Simulation summary

We ran DFT-r2SCAN on a (100) film of Fe2Co5 (about 8 Å thick ({310} on the underlying cubic axes)) and found that its magnetic moment is 2.18 μB per atom. When the (001) surface of Fe (Im-3m) (13.8 Å film) is calculated with DFT (LDA), the magnetic moment is 2.02 μB per atom. We ran PBE+U on KRbCrF6 (F-43m) and found that its magnetic moment is 0.22 μB per atom. When a (0001) film of Ag (about 14 Å thick, with Ti for the outermost Ag) is calculated with PBE+rVV10L, the magnetic moment is 0.31 μB per atom. When MoCoSi (F$\bar{4}$3m) is calculated with DFT-r2SCAN, the magnetic moment is 0.30 μB per atom. When the (110) surface of BeFeNi2 (P4/mmm) (3.6 Å film) is calculated with DFT-PBE, the magnetic moment is 0.87 μB per atom. When CdMnS$_{2}$(11$\bar{2}$0) surface (R3m) (8.2 Å thick film) is calculated with DFT-PBEsol (remark: not the ground state), the magnetic moment is 1.25 μB per atom. When CdCr$_{2}$Se$_{4}$ spinel is calculated with LAK, the magnetic moment is 0.86 μB per atom. As measured, it has a saturation moment per atom of 0.8543 μB (magnetometry). When the (111) surface of Co3Fe (Pm-3m) (8.0 Å film) is calculated with LDA (VWN), the magnetic moment is 1.84 μB per atom. When Fe3Co2Ni (P4/mmm) is calculated with DFT-PBEsol, the magnetic moment is 2.06 μB per atom. We ran optB86b-vdW on Nb$_{6}$Fe$_{7}$ (R$\bar{3}$m) and found that its magnetic moment is 0.51 μB per atom. When hcp Ni(0001) surface (15.9 Å thick film) is calculated with DFT (LDA) (remark: doubtful), the magnetic moment is 0.59 μB per atom. We ran DFT-PBE on NiAs-type CrTe(11$\bar{2}$0) surface (6.0 Å thick film) and found that its magnetic moment is 1.94 μB per atom. We ran DFT-PBE on D019 WCo$_{3}$(0001) surface (P6$_{3}$/mmc) (8.1 Å thick film) and found that its magnetic moment is 0.33 μB per atom. When SrCaZrRuO$_{6}$ (I$\bar{4}$) is calculated with WC, the magnetic moment is 0.20 μB per atom. When Ta2Co4AlAg (Cmmm) is calculated with DFT-PBE, the magnetic moment is 0.13 μB per atom.